formula, symmetry, system, functional, result, expt.
Sc₃Rh₄Hg, "R3̄m, #166", -, DFT (r2SCAN), volume 16.4 Å³ per atom, -
Ta2NiAs, P21/m, "(012) surface, no spin", r2SCAN+rVV10, work function 4.40 eV, -
Hf7ZrO16, P-1, -, hybrid DFT (HSE06), calculated band gap 5.59 eV, -
Pd₈Ge₂Si (1 1 1̄), "C2/m, #12", -, DFT (r2SCAN), work function 4.59 eV, -
Sc2OsRh, Fm-3m, -, DFT (r2SCAN), calculated band gap 0.00 eV, -
Ag₂ZnSiTe₄, "I4̄, #82", carriers: holes, hybrid DFT (HSE06), "hole mass in HSE06, in the lightest direction 0.30 mₑ; hole mass in HSE06, in the heaviest direction 0.55 mₑ; assured density-of-states mass of the holes in HSE06 0.41 mₑ; complexity factor of the holes in HSE06 0.9; assured complexity factor of the holes in HSE06 0.9; least vertical distance from the holes' band to the next, near its edge, in HSE06 0.07 eV", -
MnGa2S4, I-4, "bands: r2scan, kelvin: 600", r2SCAN+DMFT on the frontier bands at 600 K, instantaneous local moment along one axis by DMFT on the frontier bands 4.99 μB, -
Zr₂BS, "R3̄m, #166", -, DFT (r2SCAN), root-mean-square Fermi velocity 7.08 10⁵ m/s; plasma frequency along a 5.67 eV; plasma frequency along b 5.67 eV; plasma frequency along c 2.91 eV, -
NaAuBi, "F4̄3m, #216", -, DFT (r2SCAN), density 9.23 g/cm³; energy above competing phases 19 meV/atom; cohesive energy 2.56 eV/atom; states at Fermi level 0.45 per eV per atom, -
zircon-type ZrSiO₄, -, -, first-order quasi-harmonic phonons in HSE06 (with r2SCAN's k-mesh correction), "volume at 300 K with vibrations by HSE06 10.96 Å³ per atom; share of the positive part of the expansion at 300 K that modes with a negative Grüneisen parameter cancel, by HSE06 14 %", volume 10.95 Å³/atom (diffraction)
Ca₃MgSe₄, "Cmmm, #65", -, DFT (r2SCAN), magnetic moment 0.00 μB per atom, -
NaYGeO₄, "Pnma, #62", -, "r2SCAN with independent particles and HSE06's gap, at 589 nm", "birefringence at 589 nm, if that lies below the direct gap 0.029; refractive index at 589 nm, if that lies below the direct gap 1.74", -
calcite-type VBO₃, "R3̄c, #167", -, r2SCAN+U, shear modulus 96 GPa; Young's modulus 250 GPa, -
NaAuIn₂, "Cmcm, #63", -, optB86b-vdW, density 7.99 g/cm³; energy above competing phases -32 meV/atom; states at Fermi level 0.35 per eV per atom, -
Pt₇InGe₂, "I4/mmm, #139", -, DFT (r2SCAN), magnetic moment 0.00 μB per atom, -
zinc-blende BeS, "F4̄3m, #216", -, hybrid DFT (HSE06), calculated least direct gap 6.78 eV, -
ZrRhSb (1 0 0), "F4̄3m, #216", -, DFT (r2SCAN), surface energy 1.78 J/m², -
Na4GaAl2Si3O12Cl, Cc, -, DFT (r2SCAN), density 2.49 g/cm³; energy above competing phases 0 meV/atom; cohesive energy 5.55 eV/atom, -
Ti2Si, I4/mcm, "wavelength: 633, thickness: 10", "PBEsol, from the optical spectrum", plasma energy of the free electrons 3.12 eV, -
Ag₂CuSbSe₄, "I4̄2m, #121", -, DFT (r2SCAN), shear modulus 15 GPa; Young's modulus 41 GPa, -
orthorhombic MgGeN2, Pna21, -, hybrid DFT (HSE06), calculated band gap 4.14 eV, "MgGeN2 (Pna21): band gap 4.28 eV (film, optical transmittance)"
SrYGa₃O₇, "Cmm2, #35", -, r2SCAN+rVV10, volume 13.6 Å³ per atom, -
SrH₂Cl₄, "Fdd2, #43", -, DFT (r2SCAN), density 2.47 g/cm³; energy above competing phases 42 meV/atom; cohesive energy 3.18 eV/atom, -
Ag₂SiS₃, "P2₁/c, #14", -, "an independent-particle absorption spectrum (r2SCAN+rVV10, shifted to HSE06's gap)", calculated height of the onset of absorption above the band gap 0.40 eV; birefringence at 589 nm 0.063; refractive index at 589 nm 2.56, -